{"formula": "WMo2C3", "sg": "Amm2", "xc": "WC", "calculated band gap [eV]": 0.00}
{"formula": "orthorhombic AlGaBP3", "sg": "Imm2", "xc": "hybrid DFT (HSE06)", "volume per atom [Å3/atom]": 17.3}
{"formula": "K6Cd3O", "sg": "C2/m", "xc": "HSE03", "calculated band gap [eV]": 0.00}
{"formula": "Ti6Si2As", "sg": "P-62m", "xc": "hybrid DFT (HSE06)", "remark": "doubtful: it includes the strain energy of another functional's geometry", "formation energy per atom [eV per atom]": -0.84}
{"formula": "tetragonal NiFeHfSi2", "sg": "I-4m2", "xc": "MACE-MPA-0 (machine-learned potential)", "formation energy per atom [eV per atom]": -0.68}
{"formula": "hexagonal AlAu2Ca", "sg": "P6_3/mmc", "xc": "hybrid DFT (HSE06)", "bulk modulus B [GPa]": 60}
{"formula": "tetragonal SnNiIn", "sg": "P4/nmm", "xc": "WC", "remark": "doubtful: it includes the strain energy of another functional's geometry", "formation energy per atom [eV per atom]": -0.16}
{"formula": "B2 YZn", "sg": "Pm-3m", "case": "at 2 GPa", "xc": "DFT (PBEsol)", "length of lattice vector a [Å]": 3.486, "ρ_calc [g/cm³]": 6.048, "mean NN distance [Å]": 3.019, "distance from zinc to the closest atom in its first coordination shell [Å]": 3.019, "distance from zinc to the furthest atom in its first coordination sphere [Å]": 3.019, "ΔV/V [%]": -2.847, "experiment": "YZn (Pm-3m) at ambient pressure: a = 3.56 Å (diffraction)"}